Compound & Space group & Method & Mean atomic volume [Å³/atom] & experiment \\
\hline
intermetallic YNi$_{9}$In$_{2}$ & P4/mbm & r²SCAN & 13.4 & - \\
tantalum vanadium carbide (TaV$_{5}$C$_{3}$) & C2/m & r²SCAN & 11.6 & - \\
lanthanum aluminum oxide (La$_{4}$Al$_{6}$O$_{15}$) & C2/c & r²SCAN & 13.5 & - \\
calcium copper phosphide (CaCuP$_{2}$) & Cmcm & r²SCAN & 17.4 & - \\
ordered Hf$_{0.5}$Ti$_{0.5}$Ga & P4/mmm & r²SCAN & 16.8 & - \\
lanthanum gold silicide (LaAu$_{2}$Si) & Cmcm & r²SCAN & 20.9 & - \\
NBrCl & P-1 & r²SCAN+rVV10 & 26.3 & - \\
intermetallic TaNi$_{4}$Pd & F$\bar{4}$3m & r²SCAN & 12.1 & - \\
intermetallic Hf$_{2}$Zn$_{2}$Al & P4/mbm & r²SCAN & 17.5 & - \\
intermetallic Y$_{3}$Mg$_{2}$Ag$_{3}$ & Immm & r²SCAN & 23.7 & - \\
C$_{6}$H$_{5}$BKN$_{3}$ & P$\bar{1}$ & r²SCAN+rVV10 & 13.2 & volume = 13.75 Å³/atom (100 K, diffraction) \\
intermetallic NiRhPd$_{14}$ & Amm2 & r²SCAN & 14.8 & - \\